| Compound | Space group | System | Theory | Result | expt. |
|---|---|---|---|---|---|
| HfZrO2 | P321 | - | DFT (r2SCAN) | K0 218 GPa | - |
| palladium telluride Pd5Te4 | Pmm2 | wavelength: 633, thickness: 10 | DFT (r2SCAN) | minimum plasma frequency over polarization directions 2.80 eV; plasma frequency anisotropy ωp,mid/ωp,max along the principal axes 0.81; reflectance at 633 nm 58 %; −Re(ε)/Im(ε) at a wavelength of 633 nm 0.58; L* 76; a* value 3 | - |
| strontium indium gallium arsenide Sr3In4Ga2As6 | P2/m | - | r²SCAN with the gap of HSE06, with independent particles | Im(ñ) of the film at 365 nm 2.13; film refractive index at 365 nm 3.93 | - |
| Te4O9 | R-3 | - | HSE06+D3 | average volume per atom 13.8 Å3/atom | volume 13.97 Å³/atom (diffraction) |
| magnesium gallium oxide Mg6GaO8 | Fm-3m | - | DFT (r2SCAN) | calculated density 3.87 g/cm³; decomposition energy (negative if stable) 105 meV/atom; E_coh 5.02 eV per atom; DOS at the Fermi level 0.26 per eV per atom | - |
| Sm2Au9Al3 intermetallic | C2/c | - | Meep, on r²SCAN | ER of the wire-grid polarizer (WGP) at 248 nm 23.2 dB; wire-grid transmission for the passed polarisation at 248 nm 45 % | - |
| CoCr(BO3)2 | R-3 | (10-14)-oriented surface | r²SCAN+U | ionization potential (IP) 7.05 eV | - |
| barium zinc oxysulfide (BaZnOS) | P6_3mc | - | DFT (r2SCAN) | net magnetization 0.00 μB/atom | - |
| yttrium niobium oxide YNb3O6 | R32 | - | DFT (r2SCAN) | average volume per atom 12.8 Å3/atom | - |
| SiS2F12 | R-3 | - | the Bethe-Salpeter equation for an X-ray absorption spectrum (on r²SCAN's bands) | Bethe–Salpeter S 1s photoabsorption cross section at the lowest-energy peak 1.52 Mb | - |
| D03 Ta3W | Fm-3m | - | DFT (r2SCAN) | heat of formation -0.04 eV per atom | - |
| HoTm6S8 | Fm-3m | - | DFT (r2SCAN) | average volume per atom 21.0 Å3/atom | - |
| potassium tungsten nitride KW2N4 | Pmm2 | - | DFT (r2SCAN) | saturation magnetic polarisation Js 0.00 T; magnitude of the spin polarisation of the Fermi-level density of states 0.00 % | - |
| barium osmium iridium phosphide BaOsIrP2 | I-4m2 | - | DFT (r2SCAN) | heat of formation -0.94 eV per atom | - |
| PbGe3O8 | Cmmm | (100)-oriented surface | DFT (r2SCAN) | surface energy per unit area 0.89 J m⁻² | - |
| yttrium scandium oxide Y2Sc3O7 | C2/m | - | DFT (r2SCAN) | average volume per atom 11.8 Å3/atom | - |